Computed values

[PBEsol] rhombohedral Al4P3As (space group R3m): E_form = -0.53 eV atom⁻¹
[LDA] rhombohedral CaCAs2 (space group R-3m): E_form = 0.34 eV atom⁻¹
[PBEsol] InOF (space group R-3m): E_form = -2.01 eV atom⁻¹
[PET-OMat-S (machine-learned potential)] rhombohedral WMoGe (space group R3m): E_form = 0.25 eV atom⁻¹
[PET-OMAD-S (machine-learned potential)] rhombohedral BiScAl2N4 (space group R-3m): E_form = -0.85 eV atom⁻¹
[r2SCAN+rVV10] orthorhombic Sr2PbO3 (space group Immm) (remark: doubtful: it includes the strain energy of another functional's geometry): E_form = -2.24 eV atom⁻¹
[PET-OMat-S (machine-learned potential)] tetragonal RuNiSi2 (space group P4/mmm): E_form = -0.43 eV atom⁻¹
[PBE] cubic Zr3TiN4 (space group Pm-3m): E_form = -1.70 eV atom⁻¹
[SCAN] tetragonal MgZnO2 (space group P-4m2) (remark: doubtful: it includes the strain energy of another functional's geometry): E_form = -2.30 eV atom⁻¹
[PET-OMAD-S (machine-learned potential)] trigonal LuCuS2 (space group P3m1): E_form = -1.30 eV atom⁻¹
[PET-OMAD-S (machine-learned potential)] hexagonal ZrWAlC (space group P-6m2): E_form = -0.41 eV atom⁻¹
[PBEsol] hexagonal AuIn2Sn (space group P-6m2): E_form = -0.05 eV atom⁻¹
[PBEsol] tetragonal LiBeP (space group P4/nmm): E_form = -0.60 eV atom⁻¹
[r2SCAN] breithauptite (nickel monoantimonide) (space group P63/mmc): E_form = -0.25 eV atom⁻¹ [measured: formation enthalpy -70.6 kJ/mol, or -0.366 eV per atom (give or take 0.019, at 298 K, by direct synthesis calorimetry)]
[revTPSS] orthorhombic WNbCSi (space group Pmm2) (remark: doubtful: it includes the strain energy of another functional's geometry): E_form = -0.12 eV atom⁻¹
[LDA] tetragonal ZrInN2 (space group P4/nmm), 2 + 2 superlattice: E_form = -1.22 eV atom⁻¹